Task: estimate the r²SCAN result for the (10-10) surface of PtNi5 (P-3m1) (8.9 Å film).
Answer: magnetic moment per atom 0.73 μB per atom

Q: What does r2SCAN+rVV10 give for Cu2O (Cmcm)?
A: The calculated band gap Eg is 0.71 eV.
Measurements on Cu2O (phase not stated) find a band gap of 2.1 eV (low temperature, from exciton series, optical absorption).

Task: estimate the HSE06 result for rhombohedral PbTaNbV2O11 (R3m, #160).
Answer: mean atomic volume 15.4 Å^3/atom

Q: What does GGA-PBEsol give for a Cd(Bi) center in hexagonal Gd6FeBi2 (P-62m, #189) (sublattice concentration 1/6) (remark: doubtful)?
A: The density of states within about 0.4 eV of the Fermi energy is 2.242 states/eV per atom, the degree of spin polarisation around EF is -47.91 %, the net spin magnetisation per cell is 132.4 μB and the largest local spin magnetic moment μ_spin is 7.340 μB.

Task: estimate the HSEsol result for a thin (010)-oriented layer of GaAl2N3 (≈14-Å-thick layer, film plane {110} in the underlying cubic frame).
Answer: calculated direct gap Eg,dir 3.731 eV

Q: What does r2SCAN+D3(BJ)-ATM give for the (100) surface of SrGaAlSe4 (P4/nbm) (11.5 Å film)?
A: The surface energy per unit area is 0.36 J/m^2.

Q: What does GGA-PBEsol give for a K(Sr) center (next to 4 Rh and 4 Si) in tetragonal ordered SrRhGe0.5Si0.5 (P4mm, #99) (sublattice concentration 1/8)?
A: The substitution energy is 1.29 eV.

Task: estimate the r2SCAN+D3(BJ) result for monoclinic InSbS (C2/m, #12).
Answer: ΔEf -0.48 eV atom⁻¹

Q: What does HISS give for the (11-20) face of rhombohedral Y2NiZnO6 (R-3, #148) (film thickness 5.4 Å) (remark: doubtful: it includes the strain energy of another functional's geometry)?
A: The surface energy per unit area is 1.21 J/m^2.

Task: estimate the MACE-MPA-0 (machine-learned potential) result for monoclinic ordered MgGeSeS0.5Te1.5 (Cm, #8).
Answer: ΔEf -0.42 eV atom⁻¹

Q: What does LDA give for monoclinic Tl2ZrBr6 (C2/m, #12)?
A: The mh* (harmonic average over directions) is 1.117 mₑ.

Task: estimate the r2SCAN+D3(BJ) result for a V(I)[0] center in paraelectric SbSI (24-atom supercell, referenced to the pure elements).
Answer: E_form 2.34 eV

Task: estimate the HSE06 result for a Ni(Ge)[0] center in rhombohedral Sr2NiGe (R3m, #160) (28 atoms per supercell).
Answer: density of states within about 0.4 eV of the Fermi energy 0.612 states/eV per atom

Task: estimate the r2SCAN+SOC result for AgF2 (I4/mcm).
Answer: mean atomic volume 13.8 Å^3/atom
As measured, AgF2 (Pbca) has a volume of 13.59 Å³/atom (diffraction).

Q: What does HSE06 give for an Ag(i)[0] center in tetragonal CaAgZnSi2 (I-4m2, #119) (25 atoms per supercell)?
A: The density of states within about 0.4 eV of the Fermi energy is 0.139 states/eV per atom.

Task: estimate the r²SCAN result for orthorhombic Ir4Cd3Si (Fmmm, #69).
Answer: mean atomic volume 15.6 Å^3/atom

Q: What does r²SCAN give for a V(Se)[0] center (next to 3 Cd and 1 Hg) in monoclinic ordered Cd0.75Hg0.25Se0.5Te0.5 (Pm, #6) (32 atoms per supercell)?
A: The average outward displacement of the defect's nearest neighbors is -0.129 angstrom and the greatest distance moved by any host atom is 1.788 angstrom.

Task: estimate the AM05 result for a (100) film of BaCdBiF (about 9 Å thick (on the ordered crystal's own axes), with P for the outermost Bi).
Answer: ionization energy 2.10 eV

Q: What does LAK give for tetragonal TiMoSn (I4/mmm, #139)?
A: The density of states within about 0.4 eV of the Fermi energy is 0.716 states/eV per atom.

Q: What does HSE06 give for the (110) face of monoclinic MgY2Te4 (C2/m, #12) (film thickness 12.2 Å)?
A: The calculated band gap Eg is 2.03 eV.

Q: What does HSE12s give for a (001) film of Y3Cu2Zn4 (about 8 Å thick (on the ordered crystal's own axes), with Sc for the outermost Y)?
A: The calculated band gap Eg is 0.00 eV.

Task: estimate the HISS result for a thin (110)-oriented layer of SrCaMgP2 (about 8 Å thick, orientation given in the ordered crystal's axes, with mercury in place of the outermost calcium).
Answer: ionization energy 4.37 eV

Task: estimate the GGA-PBEsol result for monoclinic AlB2AsPSb (Cm, #8).
Answer: ΔEf 0.07 eV atom⁻¹

Q: What does r²SCAN give for a V(Ag)[0] center in tetragonal MgY3Ag4 (P4/mmm, #123) (32-atom supercell, referenced to the pure elements)?
A: The E_form is 1.16 eV.